DFT-PBEsol gives GeSn2N4 [P21/m] a lowest optical phonon at the zone centre (negative if imaginary) of 60.88 cm⁻¹.
RPBE predicts that a nanosheet of MoNb2S8Sn has a computed band gap of 0.00 eV.
DFT-PBEsol gives Al4IrPt3 [No. 146] (-1% uniaxial deformation along [0001]) a mean transverse strain of 0.353 %.
PBE+D3(BJ) gives CdCuO2 [P4/mmm] a density of 7.406 g/cm³, a mean distance to the nearest neighbour of 2.070 Å, a lattice constant a of 3.863 Å, a lattice constant c of 3.124 Å and a mean distance from the Cu site to its 4 nearest neighbours of 1.932 Å.
PBE+U gives Li4Na3O6V [No. 146] a volume of 11.3 Å³/atom.
DFT-PBEsol predicts that Mn2SeTe [No. 166] ([11-20]–[0001] shear strain: +4.5%) has a net magnetic moment of 0.00 μB/atom.
GLLB-SC predicts that cubic Cs3Sb (uniaxial ε_[110] = +2.4%, ε⊥ = 0) has a mean electron effective mass of 0.34 m_e.
PET-OMAD-S (machine-learned potential) predicts that Li2Ag3In3 [Cm] has a volume of 18.0 Å³/atom.
DFT-PBE predicts that a nanosheet of Se4SnV (in-plane strain: +1.5%, biaxial) has a work function of 5.60 eV.
HSE06@PBE predicts that GaAlSb2 [R3m] has a computed smallest direct gap of 1.090 eV.
DFT-PBEsol gives CuO4Zn3 [No. 156] a density of 5.754 g/cm³, a mean distance to the nearest neighbour of 1.955 Å, a lattice constant a of 3.215 Å, a lattice constant c of 10.44 Å and a mean distance from the Cu site to its 4 nearest neighbours of 1.959 Å.
SevenNet-0 (machine-learned potential) predicts that paraelectric LiNbO3 has a shear modulus (Hill average) of 72.73 GPa, a Young's modulus (Hill average) of 183.2 GPa, an elastic constant C11 of 231.9 GPa, an elastic constant C12 of 65.24 GPa, an elastic constant C13 of 85.35 GPa and an elastic constant C33 of 206.7 GPa. Experimentally, LiNbO3 (R3c) has a shear modulus of 68 GPa and a Young's modulus of 170 GPa.
MACE-MPA-0 (machine-learned potential) predicts that CaLa2O6Ti [No. 14] (uniaxial ε_[010] = +1.5%, ε⊥ = 0) has an energy relative to the unstrained cell of 2.117 meV/atom and a uniaxial stress, positive in tension of 3.237 GPa.
DFT (LDA) predicts that GaP has a volume of 20.1 Å³/atom. In the lab, it shows a volume of 20.24 Å³/atom (diffraction).
PET-OMAD-S (machine-learned potential) predicts that CuRu3 [No. 25] has a volume of 12.9 Å³/atom.
PW91 gives cubic O3PbZr [No. 221] a computed band gap of 2.35 eV.
DFT-PBE gives L10 PdZn [No. 123] (-0.8% uniaxial deformation along [001]) a volume of 14.4 Å³/atom. Experiment gives unstrained PdZn (P4/mmm) a volume of 14.06 Å³/atom (diffraction).
MACE-MPA-0 (machine-learned potential) gives FeNi2Sn3 [Cmmm] a volume of 17.5 Å³/atom.
SevenNet-0 (machine-learned potential) predicts that Ge2S3Sn [No. 123] has a volume of 22.1 Å³/atom.
DFT (LDA) predicts that L10 FePd (FM spin arrangement) has a computed band gap of 0.00 eV.
SevenNet-l3i5 (machine-learned potential) gives NbO4Sc [No. 4] a shear modulus (Hill average) of 83.86 GPa, a Young's modulus (Hill average) of 218.7 GPa, a Poisson's ratio (Hill average) of 0.304, a longitudinal speed of sound in a polycrystal of 7.760 km/s, a transverse speed of sound in a polycrystal of 4.120 km/s and an elastic Debye temperature of 610.7 K.
DFT-PBEsol gives CdHg4SeTe4 [No. 160] a volume of 33.5 Å³/atom.
PET-OMat-S (machine-learned potential) predicts that Cl3In2Mn2N3 [No. 187] has a shear modulus (Hill average) of 12.55 GPa, a Young's modulus (Hill average) of 35.42 GPa, an elastic constant C11 of 114.7 GPa, an elastic constant C12 of 104.0 GPa, an elastic constant C13 of 32.58 GPa and an elastic constant C33 of 77.12 GPa.
DFT-PBEsol gives Cl7Ga4 [No. 166] a mean electron effective mass of 0.66 m_e.